compound	space group	system	functional	remark	magnetic moment [Bohr magnetons per atom]	experiment
titanium tritelluride	P4/mmm	-	SCAN+rVV10	-	0.50	-
ZrTaV₂O₆	R3	-	WC	-	0.48	-
FePt4Zn	P4/mmm	-3% biaxial strain in the (001) plane	SCAN+rVV10	-	0.61	-
KRbNaHoF₆	P4₂/mmc	-	B3LYP	-	0.40	-
Co5Ge	P-3m1	-	LDA	-	1.14	-
L10 NiFe	P4/mmm	+2.25% shear strain between [001] and [100]	GGA-PBEsol	-	1.57	unstrained Fe0.5Ni0.5 (alloy, Fm-3m): saturation moment per atom 1.65 μB (magnetisation)
ordered Mn₃Si₁.₅Ge₀.₅	R3m	at 6 GPa	GGA-PBEsol	-	0.58	-
Ti₃Ru	Fm3̄m	at 2.5 GPa	AM05	-	0.00	-
ZnCdMnNbO₆	P1	moments aligned ferromagnetically	HISS	-	0.40	-
MnPd₅	Amm2	+1.5% strain along the [100] axis, no transverse cell relaxation	GGA-PBEsol	-	0.00	-
FeGaIn	Pmmm	spins alternating (001) planes	GGA-PBEsol	-	0.00	-
Sr2IrO4	P2/m	-	HSE	-	0.14	Sr2IrO4 (I41/acd): saturation moment per atom 0.02 μB (weak ferromagnetic net moment from canted spins)
CrGaB₂O₆	R3̄	under uniaxial strain of +1.5% in the [0001] direction	GGA-PBEsol	-	0.30	-
infinite-layer LaNiO₂	-	under uniaxial strain of +2.4% in the [001] direction	LDA	-	0.03	-
Rb₄RuO₄	C2/m	-	PBEsol+SOC	-	0.22	-
Cu₂Cr₃TaS₈	R3̄m	up-up-down magnetic order	HISS	-	0.21	-
CeAuGe	P6₃mc	-2.4% (112̄0) biaxial strain, out-of-plane dimension fixed	GGA-PBEsol	-	0.33	-
BaSrFe2O6	P4/mmm	+4.5% shear strain between [001] and [100]	OFR2	-	0.73	-
SrCuCrS₃	P2₁/m	↑↑↓↓ spin order	LDA (VWN)+U	-	0.00	-
Tm₂PdPtAs₂	P4̄m2	-	r²SCAN	-	0.60	-
MoPt₃	Pm3̄m	(001) in-plane biaxial strain of -1.5%	PBEsol+SOC	-	0.32	-
Sc₂CrAuC	Cmmm	parallel (FM) spin order	r²SCAN	-	0.50	-
Sr2CoO2ClI	I4mm	-	OFR2	-	0.37	-
Au₂Cu₂O₃	I4₁/amd	-	PBEsol+U	doubtful	0.29	-
RbNaMnH₆	F4̄3m	-	GGA-PBEsol	-	0.33	-
Zr₂Mo₂CrC₅	R3m	under uniaxial strain of -2% in the [0001] direction	GGA-PBEsol	-	0.15	-
ordered Ba₀.₅Ca₀.₅Mn₂Sb₂	Pm	-	r²SCAN	doubtful: it relaxed to a cell whose proportions differ from the given one's by over 8%	1.69	-
C₁₀H₁₂Br₂CuN₄O₂	P1̄	at 2 GPa	r2SCAN+D3(BJ)	-	0.03	-
V5P6	Cmmm	-	r²SCAN	-	0.12	-
CuAl2-type iron digermanide	-	+1.5% [110]/[001] shear strain	r²SCAN	-	0.56	-
Mg₂MnCl₆	C2/m	ferromagnetic (110) sheets with alternating magnetization	B3PW91	-	0.00	-
KNaMnCl₆	C2	120° magnetic spiral	PBE0	-	0.01	-